According to AM05, Sc5Ga3 (space group P63/mcm) has an energy of formation of -0.54 eV/atom. Experimentally, it has a formation enthalpy of -475.2 kJ/mol (powder, 298 K, direct synthesis calorimetry).
According to PET-MAD (a learned potential that was trained on r2SCAN), at its own relaxed structure and not DFT's, HgCl (space group I4/mmm) has an energy of formation of -0.71 eV/atom. In experiments on it, the formation enthalpy is -264.9 kJ/mol for Hg2Cl2 (calomel, 298.15 K).
According to HSE06, delafossite copper gallium oxide (space group R$\bar{3}$m, no. 166) has a volume of 11.0 Å³/atom. As measured, it has a volume of 11.32 Å³/atom (diffraction).
According to QSGW with the vertex, Li(H$_{2}$SeO$_{3}$)(HSeO$_{3}$) (lithium trihydrogen selenite) (space group Pc, no. 7) (at the r2SCAN geometry) has a calculated band gap of 8.03 eV. As measured, Li(H2SeO3)(HSeO3) (Pc) has an optical gap of 4.9 eV (single crystal, 293 K, optical absorption edge).
According to r2SCANh, gamma'-MoC (space group P63/mmc) has a volume of 10.4 Å³/atom.
According to LDA, GaCl3 (space group C2/m) has a calculated least direct gap of 3.83 eV.
According to PBE, alpha-manganese arsenide has a net moment of 1.45 μB/atom. In experiments on MnAs (P63/mmc), the saturation moment per atom is 1.8 μB (polycrystal, 2 K, SQUID magnetometry).
At the optB86b-vdW level, rock-salt lanthanum phosphide (space group Fm$\bar{3}$m, no. 225) shows a volume of 27.2 Å³/atom. Measurements on it find a volume of 27.18 Å³/atom (diffraction).
At the r2SCAN0 level, wurtzite-derived Zn$_{2}$PN$_{3}$ (at the r2SCAN geometry) shows a calculated band gap of 5.18 eV. In the lab, it shows a band gap of 3.8 eV (powder, 295 K, diffuse reflectance).
At the vdW-DF2 level, kosmochlor (NaCrSi$_{2}$O$_{6}$) shows an energy of formation of -2.69 eV/atom.
At the MS2 level, α-BaZn$_{2}$As$_{2}$ shows a volume of 22.6 Å³/atom. As measured, it has a volume of 23.19 Å³/atom (diffraction).
At the PBEsol level, eulytine (bismuth orthosilicate) shows a static permittivity of 16.5. Measurements on it find a static permittivity of 13.7 (eulytite, single crystal, 298 K).
According to rVV10, diamond-cubic germanium (remark: the same as without the splitting, since it has no polar mode) has a highest phonon at Γ with LO-TO splitting of 262 cm⁻¹. When it is measured, the zone-centre LO phonon is 300 cm⁻¹ (298 K, Raman).
At the B3LYP level, ferroelectric sodium nitrite shows a highest phonon at Γ with LO-TO splitting of 1414 cm⁻¹.
At the MS2 level, calcite-type ferrous carbonate shows a lattice constant a of 4.515 Å and a lattice constant c of 14.126 Å. Experiment gives it a = 4.72, c = 15.46 Å (siderite, about 95% FeCO3).
At the HSE06 level, rock-salt LaSe (space group Fm-3m) shows a lattice constant a of 6.076 Å. Experiment gives LaSe (Fm-3m) a = 6.063 Å (X-ray diffraction).
At the RPBE level, CaV2O6 (space group C2/m) (remark: it relaxed far from the starting structure) shows a volume of 16.3 Å³/atom.
According to HSE06, corrected for spin-orbit coupling, ZnTa$_{2}$O$_{6}$ (zinc tantalate) (space group P4$_{2}$/mnm, no. 136) has a calculated band gap of 4.51 eV. When ZnTa2O6 (Pbcn) is measured, the band gap is 4.36 eV.
At the PBE level, zinc-blende aluminium phosphide (space group F$\bar{4}$3m, no. 216) shows a highest phonon at Γ with LO-TO splitting of 482 cm⁻¹ and a LO phonon at Γ of 482 cm⁻¹. Experiment gives it a zone-centre LO phonon of 62.1 meV (zincblende).
At the vdW-DF3-opt2 level, monoclinic germanium phosphide (space group C2/m, no. 12) shows a calculated least direct gap of 0.42 eV. Experimentally, it has a band gap of 0.9 eV.
At the HSE06, corrected for spin-orbit coupling level, Bi$_{2}$O$_{2}$Se (bismuth oxyselenide) (space group I4/mmm, no. 139) shows an energy of formation of -0.72 eV/atom. As measured, it has a formation enthalpy of -437.7 kJ/mol (298 K, temperature dependence of measured decomposition pressure).
At the revPBE+D3 level, rock-salt LiBr (space group Fm-3m) shows a highest phonon at Γ with LO-TO splitting of 357 cm⁻¹ and a LO phonon at Γ of 357 cm⁻¹. Measurements on LiBr (Fm-3m) find a zone-centre LO phonon of 325 cm⁻¹ (NaCl type, infrared reflectivity oscillator fit).
According to PET-MAD, harmonic, on a structure that the potential relaxed and DFT didn't, zinc-blende aluminum antimonide (remark: without LO-TO splitting) has a top optical phonon of 305 cm-1. Experimentally, it has a highest zone-centre phonon of 319 cm⁻¹ (infrared reststrahlen reflectivity).
According to r2SCAN0, chalcopyrite copper indium diselenide has a Debye temperature of 238 K. Experiment gives CuInSe2 (I-42d) a Debye temperature of 218 K (chalcopyrite).
At the LDA level, hexagonal yttrium orthoaluminate (space group P6$_{3}$/mmc, no. 194) shows an energy of formation of -3.61 eV/atom. Measurements on YAlO3 (perovskite, Pnma) find a formation enthalpy of -1813.4 kJ/mol (298 K).
At the r2SCAN+rVV10 with independent particles and HSE06's gap, at long wavelengths level, rock-salt sodium bromide (structure from r2SCAN with the rVV10 vdW correction) shows a refractive index of 1.69 and a birefringence of 0.000. Experimentally, it has a refractive index of 1.641 (NaCl type, at 589 nm, 291 K).
At the rVV10 level, β-gallium(III) oxide shows an energy of formation of -1.96 eV/atom. As measured, Ga2O3 (C2/m) has a formation enthalpy of -1089.1 kJ/mol (monoclinic, 298 K).
At the HSE06 level, Cs$_{2}$MgGe$_{3}$Se$_{8}$ (space group P2$_{1}$2$_{1}$2$_{1}$, no. 19) shows a calculated least direct gap of 2.64 eV. As measured, it has a band gap of 2.04 eV (orthorhombic).
At the optB86b-vdW level, hcp cobalt (space group P6$_{3}$/mmc, no. 194) shows a volume of 10.6 Å³/atom. In the lab, Co (P63/mmc) shows a volume of 11.07 Å³/atom (diffraction).
According to r²SCAN, mixed-valence perovskite CsAuBr3 has an energy of formation of -1.05 eV/atom.
At the revPBE+D3 level, columbite-(Mn) (manganese niobate) (remark: D3 may have made this false) shows a lattice constant a of 14.372 Å, a lattice constant b of 5.780 Å and a lattice constant c of 5.073 Å. When it is measured, a = 14.424, b = 5.761, c = 5.084 Å (diffraction, on the paper's own axes).
According to r2SCAN with independent particles and HSE06's gap, where absorption reaches 1 per μm, chalcopyrite AGSe (at the r2SCAN geometry) has a calculated optical gap of 1.56 eV. As measured, AgGaSe2 (I-42d) has a band gap of 1.8 eV.